crystal; space group; system; functional; remark; result; experimental value
CrSi2; I4/mmm; (110) surface, 10.9 Å film; r²SCAN; doubtful; density of states N(E) averaged over approximately E_F ± 0.2 eV 0.531 states/eV per atom; -
Sn4S5Se2Te; Cm; neutral sulfur vacancy defect (site 3 of 4), pure-element reservoirs, 24-atom supercell; PBE+D3(BJ); doubtful: it includes the strain energy of another functional's geometry; formation enthalpy 1.41 eV; -
Pb3S2Se; P-3m1; (11-20) slab, 8.4 Å thick; PBEsol; -; surface formation energy 0.36 J/m^2; -
ordered Ta0.8Nb0.2C; R-3m; substitutional boron on the carbon site (site 2 of 3), 6.67% B substitution; r²SCAN; doubtful: the pseudopotential, basis or grid may have caused an error; avg. dopant–NN distance (6 neighbors) 2.245 Å; -
InGa3Se3S; P3m1; neutral sulfur self-interstitial, 32-atom supercell; HSE06@PBE; doubtful; calculated largest energy gap near the Fermi level 1.368 eV; -
half-Heusler TiPtGe; -; (110) slab, 6.4 Å thick; SevenNet-l3i5 (machine-learned potential); -; surface formation energy 1.37 J/m^2; -
Sr2MgB2O6; C2/m; -; RPBE; -; calculated VBM–CBM gap 4.82 eV; optical gap 7.21 eV (single crystal, UV cut-off edge in transmission)
ordered In0.5Ga0.5Sb; Cm; (010) slab, 11.4 Å thick; PBEsol; -; density of states N(E) averaged over approximately E_F ± 0.2 eV 0.421 states/eV per atom; -
HfNb2; P-3m1; substitutional manganese on the hafnium site, 25% Mn substitution; PBEsol; -; density of states N(E) averaged over approximately E_F ± 0.4 eV 1.299 states/eV per atom; -
ordered Sn0.25Si0.75; P3m1; neutral silicon vacancy defect (next to 1 Si and 3 Sn), 36-atom simulation cell, Si-rich chemical potentials; r²SCAN; doubtful; formation enthalpy 1.16 eV; -
In3GaAs2Sb2; Pm; Sn substituting for Sb (4-fold site), 25% Sn; PBE+D3(BJ); -; density of states N(E) averaged over approximately E_F ± 0.4 eV 0.391 states/eV per atom; -
TaWS4; Pm; ultrathin sheet, 1 layer thick; r2SCAN+D3(BJ); -; formation energy -1.02 eV/atom; -